DFT results

Q: What does r²SCAN give for CaB6 (Pm-3m)?
A: The atomic volume is 10 Å3/atom.
When it is measured, the volume is 10.21 Å³/atom (diffraction).

Q: What does PET-OMAD-S (machine-learned potential) give for RhNiAl2 (P4/mmm)?
A: The atomic volume is 12 Å3/atom.

Task: estimate the LDA result for HfPtSi (F-43m).
Answer: atomic volume 18 Å3/atom
Experiment gives HfPtSi (Pnma) a volume of 15.91 Å³/atom (diffraction).

Task: estimate the GGA-PBE result for LuVS4 (I41/amd).
Answer: atomic volume 23 Å3/atom

Task: estimate the PET-OMAD-S (machine-learned potential) result for MgZn2SSe2 (I-4m2).
Answer: atomic volume 22 Å3/atom

Task: estimate the GGA-PBEsol result for Cu3Au-type ScPt3 (+4.5% uniaxial strain along [001]).
Answer: atomic volume 16 Å3/atom
Experimentally, unstrained ScPt3 (Pm-3m) has a volume of 15.45 Å³/atom (diffraction).

Task: estimate the GGA-PBE result for D022 TaNi3 (I4/mmm).
Answer: atomic volume 12 Å3/atom
As measured, it has a volume of 12.26 Å³/atom (diffraction).

Q: What does PBE+D3(BJ) give for antifluorite K2Se?
A: The atomic volume is 37 Å3/atom.
Experimentally, it has a volume of 37.69 Å³/atom (diffraction).

Q: What does r2SCAN+SOC give for antifluorite Li2Se (at 8 GPa)?
A: The atomic volume is 15 Å3/atom.
In experiments on Li2Se (Fm-3m) at ambient pressure, the volume is 18.05 Å³/atom (diffraction).

Task: estimate the rev-vdW-DF2 result for D022 TaAl3 (at 6 GPa).
Answer: atomic volume 15 Å3/atom
Measurements on TaAl3 (I4/mmm) at ambient pressure find a volume of 15.75 Å³/atom (293 K, diffraction).

Task: estimate the GGA-PBEsol result for hexagonal diamond Si (at 4 GPa).
Answer: atomic volume 19 Å3/atom
When Si (Fd-3m) at ambient pressure is measured, the volume is 20.02 Å³/atom (diffraction).

Q: What does GGA-PBE give for rock-salt YSe (Fm-3m)?
A: The atomic volume is 24 Å3/atom.
Experiment gives YSe (Fm-3m) a volume of 23.19 Å³/atom (diffraction).

Q: What does GGA-PBEsol give for NbRuSi2 (I-4m2)?
A: The atomic volume is 14 Å3/atom.

Task: estimate the CHGNet 0.3.0 (machine-learned potential) result for MgO.
Answer: atomic volume 10 Å3/atom
In experiments on it, the volume is 9.33 Å³/atom (298 K, diffraction).

Task: estimate the vdW-DF-C09 result for ordered Sn0.5Ge0.5O2 (Cmmm).
Answer: atomic volume 11 Å3/atom

Q: What does PET-OMAD-S (machine-learned potential) give for Ta2Co (I4/mcm)?
A: The atomic volume is 15 Å3/atom.
As measured, it has a volume of 15.49 Å³/atom (diffraction).

Task: estimate the LAK result for cubic KTaO3.
Answer: atomic volume 13 Å3/atom
When it is measured, the volume is 12.69 Å³/atom (298 K, diffraction).

Task: estimate the GGA-PBE result for zinc-blende ZnS (F-43m) (-3% biaxial strain in the (001) plane).
Answer: atomic volume 20 Å3/atom
In experiments on unstrained ZnS (F-43m), the volume is 20.51 Å³/atom (diffraction).

Q: What does r²SCAN give for CoSn (Pm-3m)?
A: The atomic volume is 15 Å3/atom.

Q: What does PET-OMat-S (machine-learned potential) give for rock-salt CaTe?
A: The atomic volume is 33 Å3/atom.
In the lab, it shows a volume of 31.93 Å³/atom (diffraction).

Q: What does rSCAN give for B2 MgAg (Pm-3m)?
A: The atomic volume is 18 Å3/atom.
In experiments on it, the volume is 17.64 Å³/atom (diffraction).

Task: estimate the MACE-MPA-0 (machine-learned potential) result for tetragonal LaC2.
Answer: atomic volume 17 Å3/atom
Measurements on LaC2 (I4/mmm) find a volume of 16.95 Å³/atom (diffraction).

Task: estimate the GGA-PBEsol result for ordered ZnS0.5Se0.5 (P3m1) (-0.5% biaxial strain in the (0001) plane).
Answer: atomic volume 21 Å3/atom

Q: What does GGA-PBEsol give for B3 ZnO (+3% biaxial strain in the (111) plane)?
A: The atomic volume is 12 Å3/atom.
In the lab, unstrained ZnO (P63mc) shows a volume of 11.80 Å³/atom (diffraction).

Task: estimate the GGA-PBEsol result for TiWC (R3m).
Answer: atomic volume 12 Å3/atom

Task: estimate the PET-OMAD-S (machine-learned potential) result for LiIrGa2 (Fm-3m) (at 12 GPa).
Answer: atomic volume 13 Å3/atom
As measured, LiIrGa2 (Fm-3m) at ambient pressure has a volume of 13.53 Å³/atom (diffraction).

Q: What does r²SCAN give for soda niter (NaNO3) (at 5 GPa)?
A: The atomic volume is 11 Å3/atom.
In the lab, NaNO3 (R-3c) at ambient pressure shows a volume of 12.28 Å³/atom (diffraction).

Task: estimate the GGA-PBEsol result for vacancy-ordered double perovskite Cs2TiCl6 (+1.6% biaxial strain in the (001) plane).
Answer: atomic volume 30 Å3/atom
As measured, unstrained Cs2TiCl6 (Fm-3m) has a volume of 29.64 Å³/atom (diffraction).

Task: estimate the r2SCAN+rVV10 result for frankdicksonite (BaF2).
Answer: atomic volume 19 Å3/atom
Measurements on it find a volume of 19.86 Å³/atom (diffraction).

Task: estimate the GGA-PBEsol result for cubic Laves phase HfZn2 (+1.6% biaxial strain in the (001) plane).
Answer: atomic volume 16 Å3/atom
When unstrained HfZn2 (Fd-3m) is measured, the volume is 16.34 Å³/atom (diffraction).

Task: estimate the PET-OMAD-S (machine-learned potential) result for Li4ZnCd3As4 (P-43m).
Answer: atomic volume 19 Å3/atom

Task: estimate the LDA result for AlAs (-0.75% biaxial strain in the (001) plane).
Answer: atomic volume 22 Å3/atom
Experiment gives unstrained AlAs (F-43m) a volume of 22.67 Å³/atom (diffraction).